First-principles data

Zr4RhGe (I422), Hf substituting for Zr, 1 in 16 by HSE06 → substitution energy E_sub 0.09 eV
Pd-Au-Al compound Pd3Au2Al (Cmmm), (010) slab, 18.6 Å thin film by HSE06 (remark: doubtful: it includes the strain energy of another functional's geometry) → surface energy σ 1.41 J m-2
VFeO4-IV by PBEsol+DMFT (remark: not the ground state) → max. long-lived d moment (PM state) 4.563 Bohr magnetons, max. d-shell μ_inst 4.610 Bohr magnetons
ordered MoS0.5Se0.5Te (Cm), ultrathin sheet, thickness of 2 layers by rVV10 (remark: doubtful) → m_e* 0.72 m_0
Hf-Zr-Cu compound HfZrCu3 (Cmcm), (010) slab, 12.6 Å thin film by vdW-DF3-opt2 (remark: doubtful: it includes the strain energy of another functional's geometry) → surface energy σ 1.98 J m-2
Zr4O4Te3S (Cm) by SevenNet-0 (machine-learned potential) (remark: doubtful: it includes the strain energy of another functional's geometry) → ΔE_f -2.01 eV atom⁻¹
barium silver aluminum hydride (BaAgAlH6) (F-43m), (110) slab, 5.4 Å thin film by PBEsol → distance between the top and bottom atomic planes of the slab 5.064 angstrom, shortest interatomic distance 1.657 angstrom
Mg2YCu2Ge2 (R-3m), (11-20) surface, 6.3 Å film by PBEsol (remark: doubtful: the cells may differ in a second way, such as a distortion that only some of them made, so their differences needn't come from the stated change) → density of electronic states g(E) within roughly 0.2 eV on either side of the Fermi level 0.488 states/eV per atom
AlGa2P2Sb(010) (Cm), 4.0 Å thin film by N12-SX → calculated minimum vertical band gap 2.549 eV
SnRbCl2I (P-1) by r²SCAN (remark: doubtful) → m_e* 0.29 m_0
Nb2Co2GaSb (I-42d) by PBEsol → hole eff. mass (directional harmonic avg.) 0.503 m_0
Ru-Al compound RuAl2 (I4/mmm), substitutional Rh impurity at the Al site, sublattice concentration 1/18 by mBEEF → substitution energy E_sub 0.50 eV
ordered In0.25Al0.375Ga0.375P0.75Sb0.25 (Cm) by PET-OMAD-S (machine-learned potential) → K_0 67 GPa
La4Pt3Ag (Pmm2), Au substituting for Ag, 1 in 4 by r²SCAN → lattice constant a 4.006 angstrom, b 4.649 angstrom, lattice parameter c 11.18 angstrom, average of the 9 shortest interatomic distances from the doping site 3.130 angstrom, relative change in volume per atom -0.182 %
hafnium iron germanide (HfFe4Ge6) (I-42m) by r²SCAN → lattice constant a 6.071 angstrom, lattice parameter c 8.654 angstrom
NiIrY2B2N2 (P-4m2), neutral native Y interstitial, 32-atom supercell by LDA → density of electronic states g(E) within roughly 0.4 eV on either side of the Fermi level 0.300 states/eV per atom
Y-Au-Ga compound YAuGa6 (P4/mmm), neutral Au vacancy, 32-atom supercell by AM05 → density of electronic states g(E) within roughly 0.4 eV on either side of the Fermi level 0.283 states/eV per atom
Sc-Ti compound ScTi3 (P63/mmc), neutral Sc vacancy, supercell of 24 atoms, under titanium-rich conditions by r²SCAN → defect formation enthalpy ΔH_f 3.29 eV
Ruddlesden-Popper TiSr2O4, substitutional Sn impurity at the Ti site, sublattice concentration 1/5 by HSE06 → calculated largest E_g near the Fermi energy 3.975 eV, calculated gap between the highest occupied and lowest unoccupied levels 3.975 eV [lab value: undoped TiSr2O4 (I4/mmm): band gap 3.52 eV (powder, 295 K, diffuse reflectance)]
Mg-La-Sn compound MgLaSn2 (I-42m) by HSE06 → density of electronic states g(E) within roughly 0.4 eV on either side of the Fermi level 0.225 states/eV per atom
ordered Mg0.5Cd0.5Te0.5Se0.5 (Cc) by MACE-MPA-0 (machine-learned potential) → polycrystalline shear wave velocity 1.765 km/s, Θ_D (elastic) 186.0 K
K2SnBr4 (C2/m), (100) surface, 18.6 Å film by r²SCAN+SOC (remark: doubtful: it includes the strain energy of another functional's geometry) → surface energy σ 0.15 J m-2
MoPt3Cu2 (P4/mmm), (101) surface, 10.7 Å film by PBEsol → electron work function 5.15 eV
niobium gallium germanide (Nb4GaGe) (P4/mcc), (101) slab, 8.0 Å thin film by PBEsol → calculated bandgap energy 0.00 eV